DFT results

* Au1 Cu2 Mg1 (P4/mmm, tetragonal), on the lattice of AuAgCu2: HSE06 hybrid DFT calculated band gap 0.0 eV
* SnGeSe<sub>4</sub> (C2/m): r2SCAN+D3(BJ) calculated band gap 0.4 eV
* Cu1 N1 Nb3 (Pm$\bar{3}$m, cubic), on the lattice of Nb3AuN: HSE06 hybrid DFT calculated band gap 0.0 eV
* SrPdH<sub>6</sub> (R-3m): DD-r2SCANH calculated band gap 3.4 eV
* Ti<sub>2</sub>TaLi (P4/mmm), at the lattice parameters of Ti<sub>2</sub>TaZn: optB88-vdW calculated band gap 0.0 eV
* TiNbV<sub>4</sub> (F-43m), at the lattice parameters of TiNbCr<sub>4</sub>: r2SCAN meta-GGA calculated band gap 0.0 eV
* Hf<sub>2</sub>ZrS<sub>3</sub>Se<sub>3</sub> (P3m1), at 1 gigapascals: rVV10 calculated band gap 0.2 eV
* InScZnO<sub>4</sub> (R3m), at the lattice parameters of InGaZnO<sub>4</sub>: DFT-LDA calculated band gap 2.0 eV
* La<sub>5</sub>C (R-3m): rVV10 calculated band gap 0.0 eV
* IrAuCu<sub>2</sub> (R3m), at the lattice parameters of NiAuCu<sub>2</sub>: HSE06 hybrid DFT calculated band gap 0.0 eV
* TaNb<sub>5</sub>C<sub>3</sub> (Cm): AM05 calculated band gap 0.0 eV
* Ag8Al (I4/mmm), +1.5% biaxial strain in the (110) plane: HISS calculated band gap 0.0 eV
* CdSc2SiN4 (I-42m), at 10 GPa: HSE06 hybrid DFT calculated band gap 3.2 eV
* Li<sub>3</sub>ClI<sub>2</sub> (Imm2), +1.5% (001) biaxial strain: r2SCAN meta-GGA calculated band gap 4.8 eV
* B<sub>4</sub>N<sub>3</sub>P (Cm), -1.5% biaxial strain in (001), no Poisson relaxation: GW (G₀W₀@r2SCAN) calculated band gap 1.8 eV
* Zn<sub>2</sub>Ga<sub>2</sub>O<sub>5</sub> (R3m): vdW-DF3-opt1 calculated band gap 1.1 eV
* HgCd<sub>2</sub>Sn<sub>2</sub>Te<sub>5</sub> (Imm2): HISS calculated band gap 0.0 eV
* PbZn<sub>3</sub>S<sub>3</sub>Te (P3m1), at the lattice parameters of HgZn<sub>3</sub>S<sub>3</sub>Te: r2SCAN0 calculated band gap 2.1 eV
* Al<sub>2</sub>InGaTe<sub>2</sub>SeS (Cm): r2SCAN+D3(BJ) calculated band gap 1.5 eV
* HgPbTe<sub>2</sub> (P-4m2): HISS+SOC calculated band gap 0.2 eV
* rhombohedral LaAlO<sub>3</sub>: GW (G₀W₀@HSE06) calculated band gap 5.7 eV [measured: band gap 5.6 eV (single crystal, optical measurement)]
* Hg<sub>2</sub>Zn<sub>3</sub>S<sub>2</sub>Te<sub>3</sub> (R3m), +1% (10-10) biaxial strain: r2SCAN meta-GGA calculated band gap 0.0 eV
* ScCo<sub>2</sub>Sn (Fm-3m), +3% (001) biaxial strain: r2SCAN meta-GGA calculated band gap 0.0 eV
* SrMoAsO<sub>6</sub> (P312): PBEsol+DMFT calculated band gap 0.0 eV
* BaCo<sub>2</sub>Cu (Cm): r2SCAN meta-GGA calculated band gap 0.0 eV
* W<sub>2</sub>Mo (P4/mmm): GGA-PBEsol calculated band gap 0.0 eV
* CaLaAuCu (P3m1), on the lattice of CaLaIrCu: optPBE-vdW calculated band gap 0.0 eV
* Ga<sub>3</sub>AlSb<sub>3</sub>As (Cm): AM05 calculated band gap 0.3 eV
* CuSn<sub>2</sub>Sb (R-3m): DFT-LDA calculated band gap 0.0 eV
* C<sub>7</sub>Ge<sub>4</sub>Si (P3m1): r2SCAN meta-GGA calculated band gap 0.0 eV
* PbMnBr<sub>2</sub>I<sub>2</sub> (C2/m), at the lattice parameters of PbCdBr<sub>2</sub>I<sub>2</sub>: DD-PBE0 calculated band gap 3.5 eV
* Zr<sub>5</sub>VN<sub>6</sub> (P-3m1): HISS (remark: not the ground state; doubtful) calculated band gap 0.0 eV